DFT results

Task: estimate the PBE+D3(BJ) result for AgAsNF in R3m (in the NaAsNF lattice) (remark: without LO-TO splitting).
Answer: highest zone-center phonon frequency 513 cm-1

When SiC (3C, F-43m) is measured, the smallest direct gap is 6.0 eV (298 K).
Q: What does HSE give for carborundum in Iba2?
A: The calculated smallest direct gap is 2.797 eV.

Task: estimate the LAK result for PtNi3Si8 in R-3m (remark: doubtful: it includes the strain energy of another functional's geometry).
Answer: formation energy -0.2 eV/atom

In the lab, Hf2Ge (I4/mcm) shows a band gap of 0 eV (metallic, no gap).
Task: estimate the SCAN result for Hf2Ge in I4/mcm.
Answer: calculated band gap 0.0 eV

Task: estimate the GGA-PBE result for ScInGa2O6 in R3 (biaxial ε∥ = +0.75%, (0001) plane).
Answer: strain normal to the (0001) plane -0.605 %

Task: estimate the GGA-PBEsol result for a freestanding sheet of tin(II) oxide (in-plane εxx = εyy = -1%) (remark: without LO-TO splitting).
Answer: highest zone-center phonon frequency 536 cm-1

Task: estimate the SevenNet-0 (machine-learned potential) result for Fe5Pt3Ni2 in P4/mmm (-4.5% biaxial strain in the (100) plane).
Answer: energy relative to the unstrained cell 42.57 meV/atom and mean in-plane stress, positive in tension -11.90 GPa

Task: estimate the SevenNet-0 (machine-learned potential) result for a freestanding sheet of AsVSe4.
Answer: mean in-plane Young's modulus of the sheet 14.26 N/m

Task: estimate the GGA-PBEsol result for a freestanding sheet of germanium(II) selenide.
Answer: electron affinity 3.5 eV

Q: What does HSE06+D3(BJ)-ATM give for Sc3Ga2N5 in I4/mmm (in the Sc3In2N5 lattice)?
A: The calculated band gap is 1.5 eV.

Q: What does GGA-PBE give for a freestanding sheet of stannous sulfide?
A: The mean distance to the nearest neighbour is 2.592 Å, the height between the outermost atoms is 2.845 Å, the lattice constant a is 4.081 Å, the lattice constant b is 4.300 Å and the mean distance from the S site to its 5 nearest neighbours is 2.907 Å.

Q: What does GGA-PBEsol give for ZnGe2O5 in P-1?
A: The hole mass (harmonic mean over directions) is 2.562 m_e.

Task: estimate the rev-vdW-DF2 result for Zr3Nb2N5 in R-3m.
Answer: density of states within about 0.2 eV of the Fermi level 0.377 states/eV per atom

Q: What does PET-MAD-S 1.6 (machine-learned potential) give for Al4As3PO16 in I-4?
A: The volume is 16 Å³/atom.

Q: What does r²SCAN give for RuAl2 in I4/mmm (at 12 GPa) (remark: without LO-TO splitting)?
A: The highest zone-center phonon frequency is 486 cm-1.

Task: estimate the DFT-LDA result for Zr4As5P3 in Pm (shear strain of +1.5% between the [010] and [100] directions).
Answer: mean distance to the nearest neighbour 2.629 Å, shortest distance from As to its first shell of neighbours 2.457 Å and longest distance from As to its first shell of neighbours 2.968 Å